## Ba2RhPdSn4 [Amm2, orthorhombic], at 6 GPa
r2SCAN results
electronic density of states near the Fermi level (within about 0.2 eV): 0.407 states/eV per atom

## TiCuB [P-3m1, trigonal]
PBEsol results
electronic density of states near the Fermi level (within about 0.2 eV): 0.475 states/eV per atom

## Fe2NiSn3 [Cmmm, orthorhombic]
HSE06 results
remark: without LO-TO splitting
maximum zone-center phonon frequency (no LO-TO splitting): 253 1/cm

## MoSn2S2Se4 [P3m1, trigonal], at 1.5 GPa
rev-vdW-DF2 results
calculated VBM–CBM gap: 0.00 eV

## A15 Cr3Pt, +1.5% biaxial strain in the (111) plane
r2SCAN-L results
cell volume per atom: 12.6 Å³/atom
experiment: unstrained Cr3Pt (Pm-3n): volume 13.08 Å³/atom (diffraction)

## CaAg6Si2 [P4/mmm, tetragonal]
HSE06 results
cell volume per atom: 18.7 Å³/atom

## Ga7N2P5 [I-4m2, tetragonal], +0.75% uniaxial strain along [001]
r2SCAN results
cell volume per atom: 17.4 Å³/atom

## BiInSb2Te6 [C2, monoclinic], C2 order with 58% unlike pairs
HSE06 results
remark: doubtful: it includes the strain energy of another functional's geometry
heat of formation: -0.06 eV atom⁻¹

## NbWMoTe6 [Cm, monoclinic]
rVV10 results
cell volume per atom: 26.9 Å³/atom

## Cs2CdClI3 [Immm, orthorhombic]
r2SCAN results
heat of formation: -1.58 eV atom⁻¹

## NiAu2Cu5 [Pmmm, orthorhombic]
PET-OMat-S (machine-learned potential) results
bulk modulus K: 146 GPa

## ScAlTa2O8 [I-4, tetragonal]
PBEsol results
heat of formation: -3.09 eV atom⁻¹

## PbO [Fm-3m, cubic]
PET-OMAD-S (machine-learned potential) results
G_Hill: 39.38 GPa
VRH Young's modulus: 102.3 GPa
second-order elastic constant C11: 161.5 GPa
second-order elastic constant C12: 46.53 GPa
second-order elastic constant C44: 30.44 GPa
VRH Poisson's ratio: 0.299

## CoPt7 [I4/mmm], -0.8% biaxial strain in the (001) plane
EAM (force field) results
strain-induced change in total energy: 1.516 meV per atom
average in-plane stress (tensile positive): -2.107 GPa

## Mn4FeIr3 [I4/mmm, tetragonal]
PBEsol results
electronic density of states near the Fermi level (within about 0.2 eV): 0.783 states/eV per atom
spin polarization P close to the Fermi level: 76.31 %
largest on-site spin moment: 2.961 μ_B
orbital part of the moment on the most strongly magnetic element: 0.087 μ_B

## YCo [P6_3/mmc, hexagonal], on the lattice of YRu
PBEsol results
electronic density of states near the Fermi level (within about 0.2 eV): 0.618 states/eV per atom
average band velocity magnitude at EF: 4.421 10⁵ m/s
spin polarization P close to the Fermi level: -4.81 %
largest on-site spin moment: 0.868 μ_B

## In2PbFeCl6 [R-3, rhombohedral], -2.4% uniaxial strain along [11-20]
PBEsol results
spin polarization P close to the Fermi level: -100 %
largest on-site spin moment: 3.411 μ_B
strain-induced change in total energy: 0.693 meV per atom
σ (uniaxial, tension positive): -0.342 GPa

## Sc2GaAlN4 [Cm]
HSEsol results
calculated VBM–CBM gap: 2.09 eV

## Cs3SeO4F [I4/mcm, tetragonal]
HSE06 results
calculated minimum vertical band gap: 6.168 eV

## In3Ga2P4As [I-4m2, tetragonal], at 3 GPa
HSE06 results
calculated VBM–CBM gap: 1.68 eV

## NbW4Mo [C2/m, monoclinic]
HSE06 results
bulk modulus K: 298 GPa

## C12H12S4 [P2_1/c, monoclinic], at 6 GPa
LDA results
me*: 3.24 m₀

## PtGe4 [P3_121, trigonal]
PBEsol results
second-order elastic constant C33: 181.7 GPa
second-order elastic constant C44: 59.75 GPa
VRH Poisson's ratio: 0.279
speed of sound (longitudinal, polycrystalline): 4.423 km/s
polycrystalline shear wave velocity: 2.449 km/s
Debye temperature from elastic constants: 311.2 K

## RbNa2Au3BiAs [R3m, rhombohedral]
ωB97X results
calculated VBM–CBM gap: 4.42 eV